| crystal | space group | system | measured | functional | cell volume per atom [Å³ per atom] |
|---|---|---|---|---|---|
| CdHgC$_4$N$_4$S$_4$ | I$\bar{4}$, No. 82 | - | - | PBEsol | 21.4 |
| Ru$_3$RhSn$_8$ | P422, No. 89 | +2% biaxial strain in the (100) plane | - | PBEsol | 19.8 |
| K$_4$CaSnSe$_2$Te$_2$ | Pm, No. 6 | - | - | mBEEF | 41.9 |
| YPt$_2$Si$_2$ | I4/mmm, No. 139 | - | - | LDA | 16.5 |
| Ga4Al2AsSb5 | P3m1 | - | - | r2SCAN | 28.1 |
| NbAuAl | I4mm, No. 107 | - | - | WC | 16.4 |
| AlBP$_2$ | R3m, No. 160 | +2% uniaxial strain along [0001] | - | PBEsol | 16.0 |
| hexagonal vanadium disilicide | - | - | volume 12.82 Å³/atom (diffraction) | PBEsol | 12.4 |
| Sc$_3$Co$_2$Ni | P4/mmm, No. 123 | - | - | PET-OMat-S (machine-learned potential) | 15.4 |
| Cd$_3$BeS$_2$Te$_2$ | P3m1, No. 156 | at 6 GPa | - | PBEsol | 24.0 |
| cubic Hf3N4 | I-43d | - | volume 10.75 Å³/atom (diffraction) | r2SCAN | 10.7 |
| Zn$_6$TiO$_8$ | Fm$\bar{3}$m, No. 225 | - | - | SevenNet-l3i5 (machine-learned potential) | 10.8 |
| AlZr$_2$Ti | P4/mmm, No. 123 | - | - | WC | 19.3 |
| Ag$_6$In | C2/m, No. 12 | - | - | MACE-MPA-0 (machine-learned potential) | 18.6 |
| 21R-carborundum | - | +3.6% uniaxial strain along [1-100] | unstrained SiC (P3m1): volume 10.33 Å³/atom (diffraction) | r2SCAN | 10.6 |
| MnZnSn$_2$O$_6$ | R3, No. 146 | - | - | PBEsol | 11.7 |
| PbGe$_8$C | R3m, No. 160 | - | - | LDA | 21.9 |
| GaAl2As3 | I-4m2 | - | - | PET-MAD-S 1.6 (machine-learned potential) | 22.9 |
| ordered Cd$_{0.2}$Zn$_{0.8}$O | R3m, No. 160 | +2% biaxial strain in the (0001) plane | - | HSE06 | 13.0 |
| AsNO | P$\bar{4}$, No. 81 | - | - | PET-OMat-S (machine-learned potential) | 15.8 |
| ordered In$_{0.5}$Al$_{0.5}$P | P$\bar{4}$m2, No. 115 | at 2 GPa | - | r²SCAN+D3(BJ) | 22.1 |
| PbZnSSe | P3m1, No. 156 | - | - | PET-OMat-S (machine-learned potential) | 26.2 |
| CsK2RhCl6 | R-3 | pressurized to 6 GPa | - | r2SCAN | 24.4 |
| ordered Sn$_{0.25}$Si$_{0.25}$Ge$_{0.5}$ | Fmm2, No. 42 | +3% biaxial strain in the (010) plane | - | SOGGA | 26.6 |